Computed values

orthorhombic RbSb (rubidium antimonide) [P212121]
functional: PET-OMAD-S (machine-learned potential)
average volume per atom: 41.8 Å³ per atom
measured: volume = 42.17 Å³/atom (diffraction)

monoclinic Sc6GeS5 [C2/m]
functional: r²SCAN+SOC
average volume per atom: 18.3 Å³ per atom

trigonal Sn2Li6SiF18 [P3]
functional: HSE06
average volume per atom: 11.2 Å³ per atom

SrAgBi [F-43m]
functional: SevenNet-l3i5 (machine-learned potential)
average volume per atom: 31.2 Å³ per atom
measured: SrAgBi (P63/mmc): volume = 29.10 Å³/atom (diffraction)

monoclinic Ca2Ru3O8 (calcium ruthenium oxide) [C2/m]
functional: MACE-MPA-0 (machine-learned potential)
average volume per atom: 12.8 Å³ per atom

orthorhombic Ga2InP2As [Imm2]
functional: r2SCAN
average volume per atom: 22.8 Å³ per atom

rock-salt magnesium sulfide
functional: PBEsol
average volume per atom: 17.4 Å³ per atom
measured: volume = 17.61 Å³/atom (diffraction)

Sr6GeN2 [C2/m]
functional: PBEsol
average volume per atom: 30.6 Å³ per atom